1. PbNiCoMn (F-43m): SevenNet-l3i5 (machine-learned potential) bulk modulus B 126 GPa
2. RuSe2 (P-3m1): PBE+D3(BJ) bulk modulus B 71 GPa
3. LaCd (Pm-3m), on the lattice of LaZn: vdW-DF bulk modulus B 72 GPa
4. ScInCu2O4 (P-3m1): SevenNet-0 (machine-learned potential) bulk modulus B 129 GPa
5. bcc Fe: PBEsol bulk modulus B 222 GPa; vs lab value: bulk modulus 168.3 GPa (300 K)
6. PbZrBa2O6 (P4/mmm): MACE-MPA-0 (machine-learned potential) bulk modulus B 124 GPa
7. ZrO2 (C2/m): rigid-ion Morse (force field) bulk modulus B 207 GPa; vs lab value: ZrO2 (P21/c): bulk modulus 159 GPa (powder, 298 K, synchrotron X-ray diffraction under hydrostatic pressure)
8. fcc Ti: EAM (force field) bulk modulus B 99 GPa; vs lab value: Ti (P63/mmc): bulk modulus 106.4 GPa (300 K, isothermal)